- CsLuTe2 in R-3m: PET-OMat-S+D3(BJ) (machine-learned potential) bulk modulus 30 GPa
- ordered Mo0.5W0.5Pt2 in Pmmn, superlattice period 2 + 2: PBEsol formation energy -0.38 eV per atom
- MgCdTeSe in P4/mmm, 3 + 3 superlattice: PET-OMAD-S (machine-learned potential) volume 24.1 Å³ per atom
- GaScYLaC in Pmmm, superlattice period 1 + 1: PET-OMAD-S (machine-learned potential) elastic Debye temperature 355.8 K
- Ta2Ti2WRu3 in P4/mmm, 4 + 4 superlattice: HISS+SOC theoretical band gap 0.00 eV
- ordered In0.5Ga0.5As in P3m1, superlattice period 1 + 1: rSCAN (remark: doubtful: the gap is so narrow that the bands may be crossed or inverted) theoretical band gap 0.04 eV [experiment: In0.5Ga0.5As (alloy, F-43m): band gap = 0.81 eV]
- LiBaAs in Cmcm: r2SCAN-L (remark: doubtful: it includes the strain energy of another functional's geometry) formation energy -0.96 eV per atom
- NbS2H in R3m: rev-vdW-DF2 volume 14.9 Å³ per atom
- Bi4CuFe3Te4 in Pm: r2SCAN (remark: not the ground state) density 6.949 g/cm³, mean distance to the nearest neighbour 2.618 Å, lattice constant a 6.355 Å, lattice constant b 4.443 Å, lattice constant c 13.35 Å, β of the conventional cell 91.10 °
- FeMoV6 in Pm-3: r2SCAN formation energy 0.02 eV per atom
- Cu3Ti2 in I4/mmm: MACE-MPA-0 (machine-learned potential) formation energy -0.06 eV per atom [experiment: formation enthalpy = -46.8 kJ/mol, or -0.09701 eV/atom (calorimetry)]
- rutile vanadium dioxide in P42/mnm: LAK density of states within about 0.4 eV of the Fermi level 0.434 states/eV per atom, spin polarisation near the Fermi level 99.86 %, largest spin moment on one atom 1.127 μB
- Mn2Co4AlGe in P4/nmm, 2 + 2 superlattice: PBEsol net magnetic moment 1.13 μB per atom
- NiCoRh2Mo4 in P21/m, superlattice period 2 + 2: PBEsol volume 13.5 Å³ per atom
- BiMg2Ba2SbH2 in P21/m, superlattice period 2 + 2: HSE06 mean distance from Bi to its 4 nearest neighbours 2.951 Å, mean distance from Sb to its 4 nearest neighbours 2.897 Å
- NiRh2Ta in Amm2: HSE06 formation energy -0.60 eV per atom
- GaNiSc in Imma: r2SCAN+rVV10 theoretical band gap 0.00 eV
- Cu3Pd4Mn in P4/mmm: PBEsol formation energy -0.15 eV per atom
- AuPdTi in Cmmm, superlattice period 1 + 1: r2SCAN volume 16.0 Å³ per atom
- CoRhRu in Pmm2: PBEsol net magnetic moment 0.51 μB per atom
- L21 AlFeCo2: HISS density of states within about 0.4 eV of the Fermi level 0.391 states/eV per atom, spin polarisation near the Fermi level -36.96 %, largest spin moment on one atom 3.221 μB [experiment: CoFe0.5Al0.5 (Pm-3m): ordered moment = 2.68 μB (film, 10 nm, for Fe, 300 K, XMCD sum rules)]
- Sn8CoMnOs2 in P4212, superlattice period 2 + 2: r2SCAN (remark: doubtful: it includes the strain energy of another functional's geometry) formation energy 0.08 eV per atom
- Cu3Ir in P63/mmc: PET-OMAD-S (machine-learned potential) formation energy 0.14 eV per atom
- ordered BaAg2ZnSi0.5Ge0.5 in Pmn21, superlattice period 2 + 2: HSE06 theoretical band gap 0.00 eV